Simulation summary

formula, space group, case, method, result, experiment
C8H8OS2, P-1, biaxially strained by +1% in the (001) plane, rVV10, cell volume per atom 10.4 A^3/atom, "unstrained C8H8OS2 (P-1): volume 10.56 Å³/atom (123 K, diffraction)"
SrZnO2 (strontium zinc oxide), R-3m, "(10-10) biaxial strain, ε_∥ = +2%, ε_⊥ = 0", PBEsol, m_e* 0.49 m_e, -
Ce2CuRuSi2, P-4m2, biaxially strained by -1.5% in the (001) plane, PBEsol, cell volume per atom 18.2 A^3/atom, -
Ti4CoCu3, I4mm, biaxially strained by +1.6% in the (001) plane, r2SCAN, lattice parameter a 4.379 Å; lattice parameter c 11.68 Å; density ρ 6.542 g/cm³; mean nearest-neighbor separation 2.541 Å; minimum first-shell distance around Co 2.515 Å; maximum first-shell bond length around cobalt 3.101 Å, -
C14H12N2Se4, P-1, under 2 GPa pressure, HSE06+D3, calculated smallest direct gap 1.282 eV; direction-averaged hole mass m_h (harmonic mean) 2.284 m_e, -
Mn5HgSe3Te3, P3m1, -, PBEsol, net magnetization 2.05 μ_B/atom, -
ordered CuS0.75Se0.25, P-4m2, -, PBEsol, ΔH_f -0.19 eV/atom, -
C12H8N2Te4, P-1, -, r2SCAN+D3(BJ), cell volume per atom 12.9 A^3/atom, -